Simulation summary

When CdP4 (P21/c) is calculated with PBE0, the E_f is -0.1 eV/atom.

When zinc-blende HgSe (F-43m) is calculated with SCAN, the isotropic shear modulus is 14.1 GPa, the aggregate Young's modulus is 38.8 GPa, the isotropic Poisson ratio ν is 0.375, the C11 is 62.0 GPa, the C12 is 46.8 GPa and the C13 is 46.8 GPa. When it is measured, the shear modulus is 14.8 GPa (isotropic average of measured elastic constants), the Poisson's ratio is 0.361 (isotropic average of measured elastic constants), the C11 is 59.5 GPa (single crystal, 298 K) and the C12 is 51.9 GPa.

We ran r2SCAN0 on CsInTe₂ (cesium indium telluride) (C2/c) and found that its calculated direct gap E_g^dir is 3.22 eV.

When CuBaTeF (P4/nmm) is calculated with r2SCAN0, the a-axis lattice constant is 4.423 Å and the c-axis length is 9.420 Å. Experimentally, it has a = 4.43, c = 9.371 Å (cell quoted from ICSD entry 245624).

When tenorite (CuO) is calculated with RPBE (remark: in its own antiferromagnetic order), the net magnetic moment μ is 0.0 μB/atom.

When KEuSiS4 (P21) is calculated with B3LYP, the E_f is -1.4 eV/atom.

We ran vdW-DF3-opt2 on La₂O₆S (C2/c) and found that its v_L is 5.53 km s⁻¹, its shear wave velocity is 2.78 km s⁻¹ and its Debye temperature θ_D is 387 K. As measured, it has a Debye temperature of 360 K (powder, calorimetric, common value for Y, La, Eu compounds, ±50 K).

We ran rVV10 on Tl₂Te₃ (thallium telluride) (Cc) and found that its calculated direct gap E_g^dir is 0.57 eV. When Tl2Te3 (C2/c) is measured, the band gap is 0.7 eV.